WNiO₄ (C2/m) by DFT (r2SCAN) → heat of formation -1.97 eV/atom [experiment: WNiO4 (monoclinic, P2/c): formation enthalpy -1128.8 kJ/mol (298 K)]
PdTi₄S₈ (I4̄m2), neutral Pd-on-Ti antisite defect, 26-atom cell, from the pure elements by hybrid DFT (HSE06) (remark: doubtful: it includes the strain energy of another functional's geometry) → defect formation energy 3.70 eV
SrHOCl (P6₃mc), (112̄0) facet, 6.2 Å film by r2SCAN+D4 → E_vac − E_VBM 6.03 eV
Ni3Au2In2 (R-3m) by DFT (LDA) (remark: doubtful: it includes the strain energy of another functional's geometry) → heat of formation -0.08 eV/atom
Fe₂CaBa₃O₉ (P3̄m1), neutral Fe vacancy, 30-atom cell by DFT (r2SCAN) → mean outward displacement of first-shell atoms from the defect site 0.101 angstrom, largest displacement of a host atom 0.239 angstrom
baddeleyite-type TiO2 (P21/c), Na substituting for Ti, 1 in 8 by r2SCAN+D3(BJ) → total spin moment per cell 3 μ_B, highest spin magnetic moment among all atomic sites 0.677 μ_B
Ti₂Zr₂CaSr₂BaO₁₂ (R3m) by DFT (r2SCAN) → hole effective mass (harmonic mean over directions) 1.396 mₑ
Ga₂Zn₂Ca₂Ba (R3̄m), (112̄0) facet, 9.1 Å film by DFT (r2SCAN) → γ_surf 0.82 J/m^2
Al₆W₅ (Cmmm) by vdW-DF-cx → average DOS within approximately ±0.4 eV of the Fermi level 0.540 states/eV per atom
rutile SnO2 (P42/mnm), As substituting for O, 3.12% As by DD-r2SCANH → calculated max. energy gap near E_F 2.194 eV, calculated E_LUMO − E_HOMO 2.194 eV, total spin moment per cell 1 μ_B, highest spin magnetic moment among all atomic sites 0.496 μ_B [experiment: undoped SnO2 (rutile, P42/mnm): band gap 3.8 eV (powder, UV-vis-NIR diffuse reflectance)]
SnGeAs₄Te₈ (C2/m) by PET-OMat-S (machine-learned potential) (remark: doubtful: it includes the strain energy of another functional's geometry) → mixing enthalpy with respect to R3̄m GeAs₂Te₄ and R3̄m SnAs₂Te₄ 2.302 meV per atom
Ta₃Hf₂, (001) film, about 9 Å thick ({433} on the underlying cubic axes), with Ti for the outermost Hf by DFT (r2SCAN) → average DOS within approximately ±0.2 eV of the Fermi level 1.192 states/eV per atom